## monoclinic ordered In0.5Ga0.25Al0.25N in #6, (010) in-plane biaxial strain of +1%
GFN1-xTB (tight binding) results
cell volume per atom: 14.9 Å³/atom

## beta-strontium dibromide in #225
PW91 results
cell volume per atom: 34.5 Å³/atom
experimental value: SrBr2 (P4/n): volume 32.08 Å³/atom (diffraction)

## trigonal CdCu2O4Sn in #164, under 20 GPa
HSEsol results
magnetic moment: 0.06 μB/atom

## TaSiC2 in P3m1
DFT (LDA) results
E_form: 0.11 eV atom⁻¹